Computed values

TiNiSi2 (space group Pmn2_1, orthorhombic) | LDA (VWN) | density of states within about 0.4 eV of the Fermi level 0.414 states/eV per atom
PbSnS2 (space group R-3m), (10-10) surface, 8.3 Å film | GGA-PBEsol | surface energy 0.4 J/m²
B6P (boron subphosphide) (space group R-3m, rhombohedral), V_P^{0} defect, 28 atoms/cell | r²SCAN | net spin moment of the cell 1 μB | largest spin moment on one atom 0.271 μB
PdNiGeSi (space group Pmm2) | GGA-PBE | formation energy -0.3 eV per atom
Pb2MgMoO6 (space group I4/m, tetragonal) | CHGNet 0.3.0 (machine-learned potential) | elastic constant C11 149.7 GPa | elastic constant C12 74.31 GPa | elastic constant C13 87.52 GPa | elastic constant C33 155.1 GPa | elastic constant C44 -3.67 GPa | highest zone-centre vibration of the computed cell 718.6 cm⁻¹
Pd2Ni5 (space group C2/m, monoclinic), (100) surface, t_film = 4.0 Å | DFT-LDA (remark: doubtful: it includes the strain energy of another functional's geometry) | surface energy 2.9 J/m²
BaSrTi2O6 (space group Pm), As substituting for O (site 4 of 4), 1 in 18 | GGA-PBEsol | substitution energy 8.0 eV
body-centered cubic gold, (110) surface, t_film = 6.9 Å | GGA-PBEsol | work function 5.3 eV; vs measured: Au (fcc, Fm-3m): work function 5.2 eV (single crystal, (110) face)
Ta2Fe2BiSb (space group P-4m2, tetragonal) | DFT-LDA (remark: doubtful: it includes the strain energy of another functional's geometry) | energy of mixing from TaFeSb and TaFeBi in the F-43m structure 5.067 meV/atom
PbSnI6 (space group R3, rhombohedral) | PBE+D3 (remark: without LO-TO splitting) | highest zone-center phonon 149 cm⁻¹
CaPd2Ge2 (space group I4/mmm), (100) surface, 8.7 Å film | optB88-vdW | theoretical band gap 0.0 eV; vs measured: bulk CaPd2Ge2 (I4/mmm): band gap 0 eV (a metal, no gap)
BeCdHg2Zn4Se4Te4 (space group Fmm2, orthorhombic) | GGA-PBEsol | electron effective mass 0.06 electron masses
ZnSiO3 (zinc metasilicate) (space group C2/m, monoclinic), (100) surface, t_film = 5.0 Å | GGA-PBE | theoretical smallest direct gap 2.053 eV
InGa5P6 (space group Cm, monoclinic), (010) surface, t_film = 5.8 Å | r²SCAN (remark: doubtful: it includes the strain energy of another functional's geometry) | surface energy 0.9 J/m²
CaBe2CS (space group P3m1, trigonal), (11-20) surface, t_film = 6.9 Å | PET-OMat-S (machine-learned potential) | surface energy 0.6 J/m²
HfOS (hafnium oxysulfide) (space group P2_13, cubic) | MACE-MPA-0+D3(BJ) (machine-learned potential) | volume 15 Å³ per atom
wurtzite ZnSe (space group P63mc), (11-20) surface, 8.1 Å film | r²SCAN+D4 | electron affinity 3.4 eV; vs measured: ZnSe (cubic, F-43m): electron affinity 4.09 eV
Sn3CSi20 (space group P3m1, trigonal) | GGA-PBE | volume 21 Å³ per atom
Co3Al (space group Pm-3m, cubic), (111) surface, t_film = 4.1 Å | GGA-PBEsol | magnetic moment 1.1 μB per atom
Ge5Si (space group P2_1, monoclinic), Bi_Si defect, site fraction 1/4 | r²SCAN (remark: doubtful: it includes the strain energy of another functional's geometry) | substitution energy 1.4 eV
MnCoB4 (space group Pmm2, orthorhombic), (110) surface, t_film = 9.4 Å | DFT-LDA (remark: doubtful: it includes the strain energy of another functional's geometry) | surface energy 2.8 J/m²
zincblende mercuric telluride, (110) surface, t_film = 9.2 Å | GGA-PBE (remark: doubtful: it includes the strain energy of another functional's geometry) | surface energy 0.1 J/m²
HfTa2NbC4 (space group Cmmm, orthorhombic), V_Hf^{0} defect, 32 atoms/cell | r²SCAN | mean outward shift of the defect site's first shell of neighbours 0.033 Å | largest shift of a host atom 0.108 Å
LiCoAs (space group P4/nmm, tetragonal) | LDA (VWN) | density of states within about 0.2 eV of the Fermi level 0.790 states/eV per atom